Calculated properties

CsNaPb$_{2}$Br$_{6}$ in #123, at p = 1 GPa | DFT-PBEsol | volume per atom 38.5 A^3/atom
V$_{2}$TaNbO$_{8}$ in #21, (001)-plane biaxial strain: -4.5% | DFT-PBE | lattice parameter along the a axis 5.260 Å | lattice parameter b 9.395 Å | c-axis lattice parameter 5.771 Å | mass per unit volume 5.866 g/cm^3 | mean distance to the closest neighbouring atom 1.980 Å | shortest O–X distance (X in the first shell) 1.976 Å
cubic BaSnO$_{3}$ in #221 | CHGNet 0.3.0 (machine-learned potential) | bulk modulus 119 GPa [measured: bulk modulus 178 GPa (cubic perovskite, powder, high-pressure x-ray diffraction)]
PbSi3C2Ge2 in P3m1 | DFT (LDA) | average DOS within approximately ±0.2 eV of the Fermi level 0.171 states/eV per atom
WReSe2Te2 in P-6m2 | PBE+D3(BJ) | average DOS within approximately ±0.2 eV of the Fermi level 0.465 states/eV per atom | electron spin polarization in an energy window around E$_{F}$ 7.05 %
Cd$_{2}$SeTe in #156 | bond-order (force field) (remark: without LO-TO splitting) | highest-frequency Γ mode without LO–TO splitting 215 cm⁻¹
ZnSe | DFT (LDA) | theoretical band gap 1.28 eV [measured: band gap 2.67 eV (cubic, 300 K)]
HgZn in #123 | DFT-PBE (remark: doubtful) | Fermi velocity averaged over the Fermi surface 13.03 10⁵ m/s
rock-salt GeSe in #225 | DFT-PBE | volume per atom 22.7 A^3/atom [measured: GeSe (Pnma): volume 22.91 Å³/atom (diffraction)]
VSeTe in #187 | DFT-PBE | magnetic moment 0.28 Bohr magnetons per atom
GaAlN$_{2}$ in #156, ordered, space group P3m1, 17% unlike pairs | DFT-PBE | total energy with respect to the P3m1 configuration with 33% unlike-atom pairs -0.868 meV atom⁻¹
K$_{2}$ClBr in #166, under biaxial strain of +1.6% in the (0001) plane, other dimensions fixed | DFT-PBE | strain energy 1.650 meV atom⁻¹ | direction-averaged in-plane stress σ$_{ip}$ (positive for tension) 0.500 GPa
ZrWSn2S4 in P-6m2, +2.25% biaxial strain in the (0001) plane | rev-vdW-DF2 | average DOS within approximately ±0.2 eV of the Fermi level 0.378 states/eV per atom | strain energy 11.34 meV atom⁻¹ | direction-averaged in-plane stress σ$_{ip}$ (positive for tension) 3.618 GPa
Cu6ZnBi in Pmm2, -1% biaxial strain in the (010) plane | DFT-r2SCAN | distance from Cu to its farthest first-shell neighbor 3.328 Å | ε$_{⊥}$ (normal to the (010) plane) 1.935 %
Sn2Ge2SeSTe2 in Pm, under biaxial strain of +1.5% in the (001) plane | rev-vdW-DF2 (remark: doubtful) | c-axis lattice parameter 11.08 Å | mass per unit volume 5.562 g/cm^3 | mean distance to the closest neighbouring atom 2.712 Å | shortest Sn–X distance (X in the first shell) 2.650 Å | distance from Sn to its farthest first-shell neighbor 2.941 Å | ε$_{⊥}$ (normal to the (001) plane) -1.944 %
YNbSe$_{2}$Te$_{2}$ in #187, at p = 2 GPa | optB88-vdW | average DOS within approximately ±0.2 eV of the Fermi level 0.954 states/eV per atom
Si4C in Cm, +1% biaxial strain in the (0001) plane, other dimensions held | DFT-PBEsol | average DOS within approximately ±0.2 eV of the Fermi level 0.131 states/eV per atom | strain energy 1.998 meV atom⁻¹ | direction-averaged in-plane stress σ$_{ip}$ (positive for tension) 2.162 GPa
CoFe in Cmmm, +1% uniaxial strain along [001] | DFT-PBEsol | lattice parameter along the a axis 2.758 Å | lattice parameter b 3.979 Å | c-axis lattice parameter 3.978 Å | mass per unit volume 8.731 g/cm^3 | mean distance to the closest neighbouring atom 2.420 Å | shortest Fe–X distance (X in the first shell) 2.420 Å [measured: unstrained CoFe (wairauite, Pm-3m): density 8.23 g/cm³ (calculated from X-ray cell)]
W$_{3}$VS$_{7}$Se in #156 | PBE+D3(BJ) | mass per unit volume 7.183 g/cm^3 | mean distance to the closest neighbouring atom 2.402 Å | lattice parameter along the a axis 3.167 Å | c-axis lattice parameter 24.11 Å | average distance from the V site to its 6 nearest neighbors 2.348 Å
high quartz (SiO$_{2}$) | HSE06@PBE | theoretical band gap 7.53 eV [measured: SiO2 (α-quartz, P3121): band gap 8.9 eV]
K$_{3}$GaSe$_{3}$ in #14, (010)-plane biaxial strain: -3% | MACE-MPA-0+D3(BJ) (machine-learned potential) | volume per atom 29.3 A^3/atom
Pt3IrGeSi3 in Pm | MACE-MPA-0 (machine-learned potential) | volume per atom 15.4 A^3/atom
TaMo in Cmmm | DFT-PBE | lattice parameter along the a axis 3.239 Å | lattice parameter b 4.661 Å | c-axis lattice parameter 4.482 Å | mass per unit volume 13.59 g/cm^3 | mean distance to the closest neighbouring atom 2.765 Å | shortest Mo–X distance (X in the first shell) 2.765 Å
Cd$_{3}$Se$_{2}$Te in #156, (0001)-plane biaxial strain: +1% | DFT-r2SCAN | strain energy 1.516 meV atom⁻¹ | direction-averaged in-plane stress σ$_{ip}$ (positive for tension) 0.781 GPa
MgSnN$_{2}$ in #160 | PBE+D3 | ΔE$_{f}$ -0.31 eV atom⁻¹
NiFe in #12, +0.8% uniaxial strain parallel to [001] | DFT-PBE | lattice parameter along the a axis 8.315 Å | lattice parameter b 2.511 Å | c-axis lattice parameter 4.428 Å | mass per unit volume 8.354 g/cm^3 | mean distance to the closest neighbouring atom 2.458 Å | shortest Ni–X distance (X in the first shell) 2.458 Å [measured: unstrained NiFe (tetrataenite, P4/mmm): density 8.275 g/cm³ (calculated from cell)]
PbSnI$_{6}$ in #146 | PBE+D3 | volume per atom 43.7 A^3/atom
MnS2 in Pnma, +1.6% biaxial strain in the (001) plane, other dimensions held | DFT-PBEsol | mean distance to the closest neighbouring atom 2.268 Å | shortest S–X distance (X in the first shell) 2.246 Å | distance from S to its farthest first-shell neighbor 2.325 Å
Ca3Ag8 in Im-3m | MACE-MPA-0 (machine-learned potential) | ΔE$_{f}$ -0.23 eV atom⁻¹
PbCd$_{2}$F$_{6}$ in #139, (001)-plane biaxial strain: +1.5% | DFT-PBE | strain energy 2.579 meV atom⁻¹ | direction-averaged in-plane stress σ$_{ip}$ (positive for tension) 2.129 GPa
Pb$_{3}$ZrTi$_{2}$O$_{9}$ in #123 | MACE-MPA-0 (machine-learned potential) | volume per atom 13.4 A^3/atom
α-NaS in P-62m, +2% biaxial strain in the (0001) plane, other dimensions held | PBE+D3(BJ) | theoretical minimum vertical band gap 1.726 eV